Computed values

Within PBE+D3(BJ), InSbSTe2 in R3m is found to have an atomic volume of 28 Å³ per atom.

Within PET-OMAD-S (machine-learned potential), RhCuAl4 in I422 is found to have an atomic volume of 15 Å³ per atom.

PdNiGe2 in Pmn2_1 was studied in PBEsol, where its atomic volume equals 15 Å³ per atom.

orthorhombic MgSiN2 in Pna21 was studied in LDA, where its atomic volume equals 10 Å³ per atom.

Within MACE-MPA-0 (machine-learned potential), NiIr3 in Pm-3m is found to have an atomic volume of 14 Å³ per atom.

Within SevenNet-0 (machine-learned potential), rubidium aluminate in Pna2_1 is found to have an atomic volume of 16 Å³ per atom. Measurements on RbAlO2 (Fd-3m) find a volume of 15.47 Å³/atom (diffraction).

AlGaV2Se8 in C2 was studied in PET-MAD-S 1.6 (machine-learned potential), where its atomic volume equals 27 Å³ per atom.

LuSc3Au4Sn4 in P-43m was studied in PBE, where its atomic volume equals 23 Å³ per atom.